Computed values

ordered Ga0.5Al0.5Te (P3m1); PBE+D3(BJ); cell length a: 4.065 Å; c: 33.60 Å; ρ_calc: 4.863 g/cc; ⟨dNN⟩: 2.581 Å; average spacing between adjacent layers: 8.399 Å
ScInN2 (R-3m), neutral Sc vacancy, 28-atom cell; DFT-LDA (remark: doubtful: the moment doesn't fit the electron count, so bands are partly filled on this k-mesh); total spin magnetic moment of the cell: 2.678 μB; maximum site-projected spin moment: 0.272 μB
GaS (gallium(II) sulfide) (R3m), 2D sheet, 3 layers; PBE+D3(BJ); cleavage energy: 0.31 J/m^2
rocksalt tin telluride, F_i[0], 32-atom cell; DFT (PBEsol); computed ε(lowest unoccupied) − ε(highest occupied): 0.000 eV
MnNiF4 (Cmmm), Bi_Ni, 1 in 4; DFT (r2SCAN) (remark: doubtful: it includes the strain energy of another functional's geometry); energy of substitution: 1.92 eV
BiSbSeTe2 (Pm); PBE+D3(BJ); average volume per atom: 31.0 Å^3/atom
Ti4InC2Sb (P-6m2), (11-20) surface, 4.8 Å film; DFT (PBE); γ_surf: 1.86 J/m^2
InGa3P2Sb2 (Fmm2); vdW-DF2 (remark: doubtful: it includes the strain energy of another functional's geometry); formation energy: -0.09 eV atom⁻¹
W3Pd3SiGe2 (P-6); DFT (PBE); computed electronic band gap: 0.00 eV
1T-platinum diselenide, 2D sheet, 1 layer; DFT-LDA; ionization potential: 5.89 eV
B2 AuMg, (1 1 0) surface, 9.2 Å film; PBE+D3; N(E) within ~0.2 eV of EF: 0.253 states/eV per atom
spinel cadmium aluminate, Zn_Cd, 1 in 8; DFT (PBE); cell length a: 8.440 Å; ⟨d⟩ from the doped site to its 4 NNs: 2.001 Å; relative change in mean atomic volume: -1.230 %
Au2InSb (P21/m); DFT (PBE); cell length a: 5.685 Å; cell parameter along the b axis: 5.734 Å; c: 5.756 Å; ρ_calc: 11.34 g/cc; ⟨dNN⟩: 2.851 Å; conventional unit-cell parameter β: 100.3 °
hexagonal Gd2O3 (P-3m1), (0001) surface, 6.0 Å film; DFT (PBE); maximum site-projected spin moment: 6.770 μB
Ni3Fe, (111) film, about 8 Å thick, with Pt for the outermost Ni; revPBE (remark: doubtful); DOS spin polarization near EF: -50.01 %
LiSbTe2 (P-3m1), (11-20) surface, 8.5 Å film; DFT (PBEsol); γ_surf: 0.39 J/m^2
BN (boron nitride) (P-6m2), 2D sheet, 2 layers; DFT (r2SCAN) (remark: doubtful); ionization potential: 6.10 eV
BiSbTe3 (C2/m), sheet, 2 layers; r2SCAN+D3(BJ); hole eff. mass (directional harmonic avg.): 0.289 m₀
Y2C2IBr (Cm); DFT (r2SCAN); N(E) within ~0.2 eV of EF: 0.270 states/eV per atom
Sb4Se3Te3, Bi substituting for Te (site 2 of 3) in a sheet, 16.7% Bi; hybrid DFT (HSE06) (remark: doubtful); E_vac − EF: 4.88 eV
fcc cobalt; DFT (PBE); net magnetic moment μ: 1.68 μB per atom [experiment: saturation moment per atom 1.7 μB (fcc, approximate value)]
Li (Fm-3m); DFT (PBEsol); N(E) within ~0.4 eV of EF: 0.494 states/eV per atom; intraband plasma frequency ωp (isotropic average): 6.655 eV; orientation-averaged ρλ product: 9.325 10⁻¹⁶ Ω m² [experiment: Li (Im-3m): plasma energy 6.4 eV (by fitting optical data)]
ordered InSe0.5S0.5 (P3m1); HSE06@PBE; computed electronic band gap: 1.12 eV
Pb3Sn2Se2Te3 (C2); DFT-LDA; computed electronic band gap: 0.00 eV
Sn4As3 (R-3m); DFT (PBEsol); formation energy: -0.10 eV atom⁻¹
I-copper tungsten sulfide (I-42m), 2D sheet, 3 layers; DFT (PBE); electron affinity χ: 4.22 eV
GeSi2N4 (P21/m), (0 1 0) surface, 7.4 Å film; PBE+D3(BJ); electron affinity χ: 4.75 eV
PdNiSi2 (Pmn21), (1 0 0) surface, 5.1 Å film; DFT (PBE); E_vac − EF: 4.50 eV
PtCu2 (C2/m), (1 0 0) surface, 11.9 Å film; DFT (PBE); N(E) within ~0.2 eV of EF: 0.528 states/eV per atom
chalcopyrite copper aluminum ditelluride, (1 1 0) surface, 8.5 Å film; DFT (PBE); ionization potential: 4.75 eV
K2PtC2 (P-3m1), neutral O interstitial, 30-atom cell; DFT (r2SCAN); largest displacement of a host atom: 0.678 Å
LaAg2 (Fd-3m); DFT (PBEsol); N(E) within ~0.4 eV of EF: 0.994 states/eV per atom